First-principles data

Formula; Symmetry; Case; experimental value; Method; Result
hexagonal zirconium mononitride (ZrN); P6_3/mmc, hexagonal; -; ZrN (Fm-3m): volume 11.99 Å³/atom (diffraction); MS2; volume 12.0 Å³/atom
monoclinic Y2HfTiO7; Cm, monoclinic; -; -; SevenNet-l3i5+D3(BJ) (machine-learned potential); formation energy -3.44 eV/atom
orthorhombic bismuth triselenide (Bi2Se3); Pnma, orthorhombic; pressure: 6 GPa; Bi2Se3 (R-3m) at ambient pressure: hole mass 0.12 m_e; r2SCAN+rVV10; hole mass (harmonic mean over directions) 0.489 m_e
HfS2; -; sheet; -; PBE; mean in-plane Young's modulus of the sheet 77.55 N/m